r²SCAN run on NbTaZnBa3O9 (space group P3m1, #156) finished: mean atomic volume = 13.8 Å3/atom
rVV10 run on C18H14O2S2 (space group P-1, #2) finished: mean atomic volume = 10.2 Å3/atom; vs experiment: volume = 10.94 Å³/atom (293 K, diffraction)
PBEsol run on Mn2B (space group Fddd, #70), biaxially strained by +1.5% in the (100) plane finished: mean atomic volume = 8.7 Å3/atom; vs experiment: unstrained Mn2B (I4/mcm): volume = 9.29 Å³/atom (diffraction)
LDA run on Ti2FeSi2 (space group C2/m, #12), biaxially strained by -3% in the (001) plane finished: mean atomic volume = 12.8 Å3/atom
PBEsol run on Co4CuSe8 (space group F-43m) finished: mean atomic volume = 17.9 Å3/atom
r²SCAN+D3(BJ) run on C7H4Cl2O (space group P21, #4) finished: mean atomic volume = 12.2 Å3/atom; vs experiment: volume = 12.56 Å³/atom (120 K, diffraction)
r²SCAN run on Cd4Mg3Se7 (space group R3m, #160) finished: mean atomic volume = 27.8 Å3/atom
rev-vdW-DF2 run on Hg4Zn4S7Se (space group P3m1) finished: mean atomic volume = 23.4 Å3/atom
r²SCAN run on MgSiAsP (space group C2, #5), C2-type ordering finished: mean atomic volume = 22.0 Å3/atom
PBEsol run on AuNa2K3O2Te (space group P-4m2, #115), biaxially strained by +2% in the (001) plane finished: mean atomic volume = 27.3 Å3/atom
r²SCAN run on Mn4PbSe2Te3 (space group I-4m2, #119) finished: mean atomic volume = 31.9 Å3/atom
PBEsol run on Al3Cu2 (space group P-3m1, #164), uniaxial [1-100] strain of +0.8% finished: mean atomic volume = 14.6 Å3/atom
r²SCAN+D4 run on CS14 (space group R-3m, #166), at p = 6 GPa finished: mean atomic volume = 20.1 Å3/atom; vs experiment: CS14 (R-3m) at ambient pressure: volume = 25.30 Å³/atom (diffraction)
PBEsol run on NaBaSeF (space group P4/nmm, #129) finished: mean atomic volume = 23.6 Å3/atom
PET-OMat-S (machine-learned potential) run on HfTa3O6 (space group R-3) finished: mean atomic volume = 14.2 Å3/atom
PBEsol run on Lu3O4Br (space group P4/mmm, #123) finished: mean atomic volume = 16.0 Å3/atom